When Ta2Pd (space group P4/nmm) is calculated with HSEsol+SOC, the mean atomic volume is 17 A^3/atom.
We ran N12 on Sn$_{2}$HfO$_{4}$ (space group P4$_{2}$/mbc) (remark: doubtful: it includes the strain energy of another functional's geometry) and found that its formation energy from the elements is -2.2 eV per atom.
When carbon dioxide (space group P4$_{2}$/mnm) (at 2 gigapascals) is calculated with AK13, the calculated smallest direct gap is 8.468 eV.
When pseudocubic Si3P4 (space group P-43m) (+1.5% biaxial strain in the (110) plane) is calculated with HSE06, the calculated E$_{g}$ is 1.0 eV.
When ZrRuFeSn (space group F$\bar{4}$3m) (uniaxial [110] strain of +0.8%) is calculated with rMS-RPBEl, the energy relative to the unstrained structure is 0.827 meV/atom and the uniaxial stress σ (positive in tension) is 2.276 GPa.
When LuAuO$_{2}$ (space group P6$_{3}$/mmc) is calculated with r²SCAN+D3(BJ), the min. optical phonon freq. at Γ (imag. as negative) is 19.95 cm^-1, the orientationally averaged electronic relative permittivity ε$_{r}$,∞ is 5.498, the isotropically averaged refractive index n(λ → ∞) is 2.345 and the signed birefringence (n$_{ε}$ − n$_{ω}$) is -0.160.
We ran r²SCAN+rVV10 on PbP$_{2}$Te$_{4}$ (space group R$\bar{3}$m) and found that its min. optical phonon freq. at Γ (imag. as negative) is -46.81 cm^-1.
When IBrCl$_{2}$ (space group P$\bar{1}$) is calculated with LDA, the formation energy from the elements is -0.5 eV per atom.
When CsKTe (space group R$\bar{3}$m) is calculated with HSE06, the calculated E$_{g}$ is 2.7 eV.
We ran r²SCAN+D3(BJ) on ZrSnTi$_{2}$Te$_{8}$ (space group C2/m) and found that its mean density of states in a window of roughly ±0.4 eV centred on E$_{F}$ is 0.420 states/eV per atom and its highest zone-center phonon frequency of the computed cell is 240.3 cm^-1.
When Ag$_{2}$HgGeS$_{2}$Te$_{2}$ (space group Fmm2) is calculated with PET-OMAD-S (machine-learned potential), the shear modulus (VRH average) is 12.45 GPa, the E$_{VRH}$ is 34.46 GPa, the Poisson's ratio (Hill) is 0.384, the longitudinal acoustic velocity (polycrystalline average) is 3.244 km s⁻¹, the transverse acoustic velocity v$_{T}$ in polycrystalline form is 1.407 km s⁻¹ and the Θ$_{D}$ (elastic) is 158.3 K.
When Na$_{2}$ZnSiTe$_{4}$ (space group I$\bar{4}$) is calculated with PBEsol (remark: without LO-TO splitting), the maximum zone-center phonon frequency (no LO-TO splitting) is 354 cm^-1.
We ran PET-MAD-S 1.6 (machine-learned potential) on BaPdAu$_{2}$ (space group R$\bar{3}$m) and found that its min. optical phonon freq. at Γ (imag. as negative) is 57.40 cm^-1.
When Hf$_{2}$N$_{2}$O (space group I4/mmm) is calculated with LDA, the formation energy from the elements is -2.5 eV per atom.
When TiAu4 (space group I4/m) is calculated with BEEF-vdW, the formation energy from the elements is -0.2 eV per atom.
We ran HSE06 on HfGe2 (space group Fddd) (on the lattice of TiGe2) and found that its mean density of states in a window of roughly ±0.2 eV centred on E$_{F}$ is 0.249 states/eV per atom.
We ran PET-OMAD-S (machine-learned potential) on Hf$_{2}$TiSnSe$_{8}$ (space group C2/m) (remark: doubtful: it includes the strain energy of another functional's geometry) and found that its formation energy referenced to the P$\bar{3}$m1 phases of HfSnSe$_{4}$ and HfTiSe$_{4}$ is 18.19 meV/atom.
When AlB$_{5}$N$_{6}$ (space group P3m1) (+1.5% equibiaxial strain in (0001)) is calculated with PBEsol (remark: without LO-TO splitting), the maximum zone-center phonon frequency (no LO-TO splitting) is 1237 cm^-1.
When Ba$_{3}$CaIr$_{2}$Ag$_{2}$N$_{2}$ (space group Fmmm) is calculated with rev-vdW-DF2, the mean density of states in a window of roughly ±0.4 eV centred on E$_{F}$ is 0.394 states/eV per atom.
We ran PBEsol on TiV$_{3}$ (space group P4/nmm) and found that its mean atomic volume is 14 A^3/atom.
We ran GW (G0W0 from r²SCAN) on In$_{2}$Se$_{2}$S (space group Cm) and found that its calculated smallest direct gap is 1.837 eV.
When MgHgO2 (space group R-3m) (at 16 GPa) is calculated with PBEsol, the min. optical phonon freq. at Γ (imag. as negative) is 119.4 cm^-1.
When copper(II) oxide (space group P3$_{2}$21) is calculated with PBEsol+D3(BJ), the mean atomic volume is 9 A^3/atom. In experiments on CuO (C2/c), the volume is 10.13 Å³/atom (diffraction).
When AgAuS$_{2}$ (space group C2/m) (uniaxial [100] strain of +1%) is calculated with HSE06+D3(BJ) (remark: without LO-TO splitting), the maximum zone-center phonon frequency (no LO-TO splitting) is 350 cm^-1.